Within r²SCAN+rVV10, α-MnMoO4 (C2/m) is found to have a m_spin(Mn) of 4.05 μB.

Within DFT (PBE), orthorhombic CsCeCdSe3 (No. 63) is found to have a m_spin(Ce) of 1.00 μB.

T′-Nd2CuO4 (No. 139) was studied in revPBE (remark: 4f moments left out), where its m_spin(Cu) equals 0.00 μB. In experiments on it, the ordered moment is 0.46 μB (for Cu, at a low temperature, by neutron scattering).

anglesite (PbSO4) (Pnma) was studied in DFT-LDA, where its cell volume per atom equals 13 Å³ per atom.

Within HSE06+D3, orthorhombic Rb2CuVS4 (No. 70) is found to have an a of 5.387 Å, a lattice parameter b of 12.989 Å and a lattice parameter c of 22.657 Å. In the lab, Rb2CuVS4 (Fddd) shows a = 5.448, b = 13.31, c = 23.431 Å (293 K, diffraction, on the paper's own axes).

rhombohedral Na2SrGeS4 (No. 161) (structure relaxed at the r²SCAN level) was studied in PBE0, where its computed band-gap energy equals 4.5 eV. Experimentally, it has an optical gap of 3.8 eV (at an unstated temperature, from the absorption edge).

cubic perovskite RbCoF3 was studied in r²SCAN+D4, where its a equals 4.103 Å. Experimentally, RbCoF3 (Pm-3m) has a = 4.141 Å.

Within revTPSS, chalcopyrite ZnSiP2 is found to have a compression modulus of 89 GPa. In experiments on it, the bulk modulus is 97.5 GPa (powder).

scheelite SrWO4 was studied in revPBE, where its cell volume per atom equals 16 Å³ per atom.

orthorhombic CsTbCdSe3 (No. 63) was studied in DFT-LDA, where its a equals 4.173 Å, its lattice parameter b equals 15.464 Å and its lattice parameter c equals 10.836 Å. When it is measured, a = 4.261, b = 15.832, c = 11.11 Å (153 K, diffraction, on the paper's own axes).

triclinic RuP4 was studied in r²SCAN+rVV10, where its computed min. direct gap equals 1.50 eV. Experimentally, it has a band gap of 0.64 eV (h, triclinic, powder, 400 to 550 K, thermal gap, twice the resistivity activation energy, resistivity vs temperature).

Within DFT (r2SCAN), polydymite (Ni3S4) is found to have a cell volume per atom of 15 Å³ per atom. Measurements on it find a volume of 15.10 Å³/atom (diffraction).

trigonal Ba3Bi2TeO9 (No. 165) was studied in vdW-DF2, where its a equals 6.374 Å and its lattice parameter c equals 15.240 Å. Experiment gives it a = 6.183, c = 14.864 Å (diffraction).

Within BEEF-vdW, tetragonal BaCuSeF (No. 129) is found to have an a of 4.306 Å and a lattice parameter c of 9.268 Å. As measured, it has a = 4.239, c = 9.122 Å.

rock-salt CoO (No. 225) was studied in optB88-vdW (remark: the mean of the levels into which its lower symmetry splits it; the same as its TO mode, since it is a metal in this method), where its ωLO(q → 0) equals 358 1/cm. In the lab, it shows a zone-centre LO phonon of 552 cm⁻¹ (rock-salt, 298 K, IR reflectance).

HgTe (F-43m) was studied in DFT (PBE), where its single-crystal elastic constant C33 equals 44.0 GPa, its single-crystal elastic constant C44 equals 19.3 GPa and its single-crystal elastic constant C66 equals 19.3 GPa. When HgTe (F-43m) is measured, the C44 is 21.2 GPa (cubic).